We ran PBE on CeYCSe (R3m) and found that its bulk modulus is 91 GPa. We ran r²SCAN+rVV10 on Cu₅O₂Cl₆ (P1̄) and found that its volume is 18.6 Å³/atom. When cesium tetrafluoroarsenate(III) (C2) is calculated with HSE06, the calculated least direct gap is 6.27 eV. As measured, MgLa (Pm-3m) has a formation enthalpy of -24.3 kJ/mol (298 K). When CsCl-type MgLa is calculated with r2SCAN, the formation energy is -0.12 eV/atom. We ran PBE on Ni₃Ti (R3̄m) and found that its density is 7.90 g/cm³, its energy above competing phases is 2 meV/atom, its cohesive energy is 5.38 eV/atom and its states at Fermi level is 0.25 per eV per atom. When cubic InSc₃ is calculated with r2SCAN, the calculated band gap is 0.00 eV. We ran r2SCAN on Au₂YLaSi₂ (P6̄m2) and found that its volume is 21.9 Å³/atom. We ran HSE06 on RbFeC₂O₆ (R3̄m) and found that its calculated band gap is 2.92 eV. When Hg₃Cs₂S₄ (Ibam) is calculated with PBE, the formation energy is -0.60 eV/atom. When BeMg₂Se₃ (Imm2) is calculated with r2SCAN, the magnetic moment is 0.00 μB/atom. When Ba2SnTe3 (Imm2) is calculated with r²SCAN+rVV10, the volume is 40.5 Å³/atom. We ran r²SCAN linear response, mean field on MnK₂Cl₅ (P4/mmm) and found that its mean-field Néel temperature by linear response is 280 K. When lithium fluorosilicate (P3̄1m) is calculated with HSE06, the calculated band gap is 11.08 eV. When Sn₂Zn₃Au₃Pd₄ (P3̄m1) (no spin) is calculated with r2SCAN, the calculated band gap is 0.00 eV. When Ta₃Hf₂Ge₃C (P6₃/mcm) is calculated with r2SCAN, the density is 13.23 g/cm³, the energy above competing phases is 127 meV/atom, the cohesive energy is 6.75 eV/atom and the states at Fermi level is 0.55 per eV per atom. We ran HSEsol on defect stannite ZnGa2Se4 (I-42m) and found that its magnetic moment is 0.00 μB/atom. When CuGdBaSe₃ (Cmcm) is calculated with PBE, the magnetic moment is 0.00 μB/atom. We ran PBE on CrMo₂B₂ (P4/mbm) and found that its volume is 10.6 Å³/atom. When Ni₃LiK₂O₈ (R3̄m) is calculated with r2SCAN, the magnetic moment is 0.07 μB/atom. Measurements on ThGeO4 (I41/amd) find a density of 7.16 g/cm³ (zircon (β), X-ray density). We ran r²SCAN+rVV10 on thorium germanate (I4₁/amd) and found that its density is 7.14 g/cm³ and its cohesive energy is 6.71 eV/atom. When SnNi₂SeS₃ (Amm2) is calculated with r2SCAN, the calculated band gap is 0.38 eV. We ran r²SCAN+rVV10 on VMnI₆ (Fdd2) and found that its magnetic moment is 0.75 μB/atom. When Ag₂MgNd (R3̄m) is calculated with r2SCAN, the density is 7.06 g/cm³ and the states at Fermi level is 0.815 per eV per atom. In the lab, LiI (Fm-3m) shows a band gap of 5.9 eV. We ran r²SCAN+rVV10 on LiI (P63/mmc) and found that its calculated band gap is 3.42 eV. In the lab, Sr3Fe2O4Cl2 (I4/mmm) shows an ordered moment of 2.82 μB (for Fe). We ran PBE on Sr3Fe2O4Cl2 (I4/mmm) and found that its largest atomic moment is 3.04 μB, its magnetisation is 0.00 T, its size of the spin polarisation at Fermi level is 0.0 % and its lead of parallel spins over the best other order is -16 meV per magnetic atom. We ran r2SCAN on Cd₂Gd₄As₅ (P3̄m1) and found that its magnetic moment is 0.00 μB/atom. When Y₂CaTe₄ (R3̄m) is calculated with r²SCAN+rVV10, the magnetic moment is 0.00 μB/atom. When AgKCl₃ (C2/m) is calculated with r²SCAN+rVV10, the density is 3.35 g/cm³, the energy above competing phases is -25 meV/atom, the cohesive energy is 2.93 eV/atom and the states at Fermi level is 0.21 per eV per atom. We ran HSE06 on PbGe2O6 (P312) and found that its calculated least direct gap is 1.26 eV. When Eu₂BN₂Br (R3̄m) is calculated with r2SCAN, the formation energy is -1.59 eV/atom. We ran r²SCAN+U on MnCu₂Cl₄ (I4̄) and found that its calculated band gap is 2.63 eV. We ran HSEsol on SbI₃Cl₆ (C2/m) and found that its magnetic moment is 0.00 μB/atom.